First-principles data

Compound & Space group & System & Method & Result & experiment \\
\hline
CdCN$_{2}$ & R-3m & species: H2O, start: crystal & r2SCAN+rVV10 & exothermicity of the H$_{2}$O uptake reaction 1.08 eV per molecule; gravimetric H$_{2}$O uptake in the first step 11.8 % & - \\
RhVO$_{4}$ & Cmmm & - & DFT (PBE) & rigidity modulus 84 GPa; Young's modulus E 224 GPa & - \\
MgVO$_{3}$ & R-3 & - & DFT (r2SCAN) & ρ 4.10 g/cm³; energy relative to competing phases 24 meV/atom; E$_{coh}$ per atom 5.77 eV atom⁻¹ & - \\
ScPt & Cmcm & - & DFT (PBE) & formation energy from the elements -1.19 eV atom⁻¹ & ScPt (phase not stated): formation enthalpy -209.6 kJ/mol (298 K, high temperature calorimetry) \\
Fe$_{2}$PdBr$_{8}$ & C2/m & - & r2SCAN+U+rVV10 & net magnetization 0.00 μB per atom & - \\
CoRuF$_{6}$ & R-3 & - & r2SCAN+U & calculated bandgap energy 0.66 eV & - \\
Li$_{5}$Co$_{2}$H$_{13}$ & R-3 & - & DFT (PBE) & net magnetization 0.00 μB per atom & - \\
GaTa4Te4Se4 & F-43m & - & DFT (PBE) & formation energy from the elements -0.41 eV atom⁻¹ & - \\
YNiB$_{4}$ & I4/mmm & - & DFT (r2SCAN) & volume 10.0 Å³ per atom & - \\
SrCo$_{2}$P$_{2}$ & I4/mmm & - & DFT (PBEsol) & volume 15.9 Å³ per atom & volume 16.71 Å³/atom (diffraction) \\
CdZnB2O5 & Pc & - & DFT (r2SCAN) & net magnetization 0.00 μB per atom & - \\
SrIr$_{2}$In$_{3}$ & P6/mmm & - & DFT (r2SCAN) & formation energy from the elements -0.27 eV atom⁻¹ & - \\